Within r2SCAN+rVV10, Ba2Mg(BO3)2 in R-3m is found to have a V/N of 12.3 Å^3/atom. As measured, it has a volume of 12.38 Å³/atom (diffraction).
Within r2SCAN+U, MnVO2 in R-3m is found to have a V/N of 10.5 Å^3/atom.
Li6Cd5Se6S2 in P-4m2, #115 was studied in r²SCAN, where its V/N equals 22.9 Å^3/atom.
V2Co3RhGa2 in P4_2/mcm, #132 was studied in PBE, where its V/N equals 12.5 Å^3/atom.
lithium tetraiodoindate in R3, #146 was studied in PBE, where its V/N equals 54.8 Å^3/atom. Measurements on LiInI4 (P21/c) find a volume of 40.04 Å³/atom (diffraction).
vanadium(IV) oxide in I4/m, #87 was studied in r2SCAN+U, where its V/N equals 12.0 Å^3/atom. In experiments on VO2 (P21/c), the volume is 9.79 Å³/atom (diffraction).
Within PBE, SmRh2Si2 in I4/mmm, #139 is found to have a V/N of 16.9 Å^3/atom.
Within r2SCAN+rVV10, NaCu2VSe4 in P1, #1 is found to have a V/N of 23.1 Å^3/atom.